Calculated properties

Al1 B3 N4 (space group No. 44), at 3 GPa | GFN1-xTB (tight binding) (remark: doubtful: it relaxed to a cell whose proportions differ from the given one's by over 8%) | volume: 10.0 Å^3/atom
Al1 K1 O6 Ti2 (space group No. 25) | PBEsol | volume: 13.3 Å^3/atom
rock-salt MgS | CHGNet 0.3.0 (machine-learned potential) | volume: 17.9 Å^3/atom; vs experiment: volume = 17.61 Å³/atom (diffraction)
CdHg5Te6 (space group Pm) | PBE | volume: 36.7 Å^3/atom
Na3 P1 S2 Se2 (space group No. 42) | MACE-MPA-0 (machine-learned potential) (remark: doubtful: it relaxed to a cell whose proportions differ from the given one's by over 8%) | volume: 23.7 Å^3/atom
Ga6 Gd1 Na1 (space group No. 123) | CHGNet 0.3.0 (machine-learned potential) | volume: 19.7 Å^3/atom
Cd2AsI (space group R-3m), +2% biaxial strain in the (10-10) plane | PBEsol | volume: 26.6 Å^3/atom
ordered Ge$_{0.25}$Si$_{0.75}$O$_{2}$ (space group No. 5), -0.8% uniaxial strain along [010] | MACE-MPA-0 (machine-learned potential) | volume: 15.6 Å^3/atom
Bi1 Mo2 O6 Tl1 (space group No. 25) | PET-OMat-S (machine-learned potential) | volume: 14.0 Å^3/atom
ordered NiSi$_{0.25}$Ge$_{0.75}$ (space group No. 6), -1% uniaxial strain along [001] | PET-OMat-S (machine-learned potential) | volume: 13.2 Å^3/atom
Sn4S5Se3 (space group Cm), -1.5% biaxial strain in the (100) plane | PBEsol | volume: 24.0 Å^3/atom
ordered Ga$_{0.8}$Al$_{0.2}$P (space group No. 44), -0.5% biaxial strain in the (010) plane | PET-OMat-S (machine-learned potential) | volume: 20.7 Å^3/atom
CuInSSe (space group I212121), -4.5% biaxial strain in the (001) plane | MACE-MPA-0 (machine-learned potential) | volume: 22.8 Å^3/atom
L1₂-ordered AgPt$_{3}$ | PBE | volume: 16.0 Å^3/atom; vs experiment: volume = 14.83 Å³/atom (diffraction)
O3-NaVO$_{2}$ | SevenNet-l3i5 (machine-learned potential) (remark: not the ground state) | volume: 11.1 Å^3/atom
Fe3 Mn1 Ni12 (space group No. 123), -0.8% biaxial strain in the (001) plane | MEAM (force field) | volume: 11.2 Å^3/atom
4H-SiC (space group P63mc) | r2SCAN | volume: 10.4 Å^3/atom; vs experiment: SiC (R3m): volume = 10.33 Å³/atom (diffraction)
Ga1 In1 S1 Se1 (space group No. 187), +1.5% biaxial strain in the (0001) plane | PBE+D3(BJ) | volume: 25.8 Å^3/atom
Ag2 Cu1 Sn1 (space group No. 31), -1.5% biaxial strain in the (001) plane | PBEsol | volume: 16.6 Å^3/atom
Ni6GaAl (space group P4/mmm), -2% biaxial strain in the (001) plane | PBEsol | volume: 10.8 Å^3/atom
löllingite (FeAs$_{2}$) | PBEsol | volume: 14.7 Å^3/atom; vs experiment: volume = 15.19 Å³/atom (diffraction)
Mo1 Ru3 (space group No. 187), -1.5% uniaxial strain along [11-20] | PBE | volume: 14.1 Å^3/atom
InGaS3 (space group P63/mmc) | r2SCAN | volume: 21.2 Å^3/atom
Al3 Ga1 In2 P6 (space group No. 115), -1% biaxial strain in the (110) plane | PBEsol | volume: 21.7 Å^3/atom